With DFT-LDA, we obtain for Co2PtIrSi4 [Pm] (constrained to the Co2PtNiSi4 lattice) an average DOS within approximately ±0.2 eV of the Fermi level of 0.313 states/eV per atom. Calculations on TaCd3 [Pm-3m] ((001)-plane biaxial strain: +0.5%) with DFT (PBEsol) yield an average DOS within approximately ±0.2 eV of the Fermi level of 0.353 states/eV per atom, an average Fermi velocity of 5.427 10⁵ m/s, a ΔE vs. the undeformed cell of 0.398 meV per atom and a mean biaxial stress (tension positive) of 0.801 GPa. Calculations on ScNbSi2 [Pmc2_1] ((001)-plane biaxial strain: -1%) with DFT (PBE) yield an average DOS within approximately ±0.2 eV of the Fermi level of 0.269 states/eV per atom, a ΔE vs. the undeformed cell of 2.881 meV per atom and a mean biaxial stress (tension positive) of -2.701 GPa. With DFT (PBEsol), we obtain for TiSe [Pnma] (+1.6% uniaxial strain along [100]) an average DOS within approximately ±0.2 eV of the Fermi level of 0.523 states/eV per atom, a ΔE vs. the undeformed cell of 1.143 meV per atom and an applied uniaxial stress (σ > 0 for tension) of 1.480 GPa. With PBE+D3(BJ), we obtain for MoReP2Cl2 [Cm] (biaxially strained by -4.5% in the (100) plane, cell otherwise fixed) an average DOS within approximately ±0.2 eV of the Fermi level of 0.462 states/eV per atom, a ΔE vs. the undeformed cell of 53.63 meV per atom and a mean biaxial stress (tension positive) of -11.86 GPa. With DFT (PBEsol), we obtain for Ti6BSi2 [P-62m] an average DOS within approximately ±0.2 eV of the Fermi level of 0.660 states/eV per atom. With DFT (PBEsol), we obtain for Ru2NiGe2Si [P3m1] (at 12 GPa) an average DOS within approximately ±0.2 eV of the Fermi level of 0.946 states/eV per atom. Calculations on Ni2VSb [Fm-3m] with r2SCAN meta-GGA yield an average DOS within approximately ±0.2 eV of the Fermi level of 0.848 states/eV per atom, an average Fermi velocity of 2.456 10⁵ m/s, a spin polarization around the Fermi energy of 44.26 % and a largest single-site spin moment (m_max) of 2.017 μB. Calculations on ordered NiGe0.5Si0.5 [P2_1] (biaxially strained by -2.4% in the (001) plane, cell otherwise fixed) with DFT (PBEsol) yield an average DOS within approximately ±0.2 eV of the Fermi level of 0.344 states/eV per atom, a ΔE vs. the undeformed cell of 17.38 meV per atom and a mean biaxial stress (tension positive) of -10.25 GPa. Calculations on AuCuP [P4/nmm] with DFT (PBEsol) yield an average DOS within approximately ±0.2 eV of the Fermi level of 0.371 states/eV per atom. Calculations on HfTiNb2N4 [P2/m] with LAK yield an average DOS within approximately ±0.2 eV of the Fermi level of 0.403 states/eV per atom. With DFT (PBEsol), we obtain for HfGeSi [Fdd2] (constrained to the TiGeSi lattice) an average DOS within approximately ±0.2 eV of the Fermi level of 0.273 states/eV per atom. Calculations on PbSnCTe [R3m] (+3% strain along [11-20], no Poisson relaxation) with DFT (PBE) yield an average DOS within approximately ±0.2 eV of the Fermi level of 0.346 states/eV per atom. With WC, we obtain for Ta6AuPd [Pm-3] an average DOS within approximately ±0.2 eV of the Fermi level of 1.199 states/eV per atom. Calculations on Ir3Cu3Al2 [R-3m] with DFT-LDA yield an average DOS within approximately ±0.2 eV of the Fermi level of 0.686 states/eV per atom. In the lab, Ni3Fe (Pm-3m) shows a C11 of 246 GPa (298 K) and a C12 of 148 GPa (298 K). Calculations on awaruite (Ni3Fe) with DFT (PBE) yield an average DOS within approximately ±0.2 eV of the Fermi level of 0.766 states/eV per atom, a spin polarization around the Fermi energy of -60.83 %, a VRH shear modulus G of 96.51 GPa, a VRH Young's modulus of 248.6 GPa, a C11 of 275.2 GPa and a C12 of 155.4 GPa. When Pb (Fm-3m) at ambient pressure is measured, the plasma energy is 7.36 eV (Drude fit by eye to infrared optical constants). Calculations on fcc Pb (at 3 GPa) with r2SCAN meta-GGA yield an average DOS within approximately ±0.2 eV of the Fermi level of 0.458 states/eV per atom, an average Fermi velocity of 15.40 10⁵ m/s, an intraband plasma frequency ωp (isotropic average) of 10.02 eV and an orientation-averaged ρλ product of 7.710 10⁻¹⁶ Ω m². Calculations on HfRuC [P-62m] with BLYP yield an average DOS within approximately ±0.2 eV of the Fermi level of 0.472 states/eV per atom. With DFT-LDA, we obtain for V3Pt [Pm-3n] an average DOS within approximately ±0.2 eV of the Fermi level of 1.322 states/eV per atom. Calculations on GaAlO3 [Pm-3m] with DFT (PBE) yield an average DOS within approximately ±0.2 eV of the Fermi level of 0.454 states/eV per atom. Calculations on LiLaGeP2 [Pmmm] with DFT (PBEsol) yield an average DOS within approximately ±0.2 eV of the Fermi level of 0.293 states/eV per atom. Calculations on GaB2N2As [P3m1] (on the lattice of GaB2N2P) with DFT-LDA yield an average DOS within approximately ±0.2 eV of the Fermi level of 0.058 states/eV per atom. Calculations on hcp Zn [P6_3/mmc] (at 10 GPa) with r2SCAN meta-GGA yield an average DOS within approximately ±0.2 eV of the Fermi level of 0.178 states/eV per atom. Calculations on TaNbN2 [Pmma] with r²SCAN+SOC yield an average DOS within approximately ±0.2 eV of the Fermi level of 0.161 states/eV per atom. Calculations on Sr2MgIrO6 [Fm-3m] ((001)-plane biaxial strain: -3.6%) with DFT (PBE) (remark: not the ground state) yield an average DOS within approximately ±0.2 eV of the Fermi level of 0.512 states/eV per atom, a spin polarization around the Fermi energy of -0.32 %, a largest single-site spin moment (m_max) of 0.627 μB and a mean biaxial stress (tension positive) of -11.13 GPa. With DFT (PBEsol), we obtain for AuBiCr2O6 [Pmm2] an average DOS within approximately ±0.2 eV of the Fermi level of 0.341 states/eV per atom, a spin polarization around the Fermi energy of 99.23 % and a largest single-site spin moment (m_max) of 1.911 μB. Calculations on MnAu3B2C2 [P-6m2] with DFT-LDA yield an average DOS within approximately ±0.2 eV of the Fermi level of 0.498 states/eV per atom. With revPBE+D3(BJ), we obtain for AuIn [P4/mmm] (+2% uniaxial strain along [001]) an average DOS within approximately ±0.2 eV of the Fermi level of 0.282 states/eV per atom, a ΔE vs. the undeformed cell of 3.129 meV per atom and an applied uniaxial stress (σ > 0 for tension) of 2.386 GPa. Calculations on ZnNiSb2 [P-3m1] (constrained to the AuNiSb2 lattice) with DFT (PBE) yield an average DOS within approximately ±0.2 eV of the Fermi level of 0.428 states/eV per atom and an average Fermi velocity of 6.023 10⁵ m/s. Calculations on Hf2NbNiSi4 [Pm] with r²SCAN+rVV10 yield an average DOS within approximately ±0.2 eV of the Fermi level of 0.401 states/eV per atom. Calculations on delafossite AgCrO2 [R-3m] with DFT (PBE) yield an average DOS within approximately ±0.2 eV of the Fermi level of 0.593 states/eV per atom, an average Fermi velocity of 1.683 10⁵ m/s, a spin polarization around the Fermi energy of 84.98 % and a largest single-site spin moment (m_max) of 1.925 μB. With DFT (PBE), we obtain for HfMoN2 [P-3m1] ((10-10)-plane biaxial strain: +0.8%) (remark: doubtful: the k-mesh, or the interpolation on it, may be too coarse) an average DOS within approximately ±0.2 eV of the Fermi level of 0.280 states/eV per atom and an average Fermi velocity of 3.394 10⁵ m/s.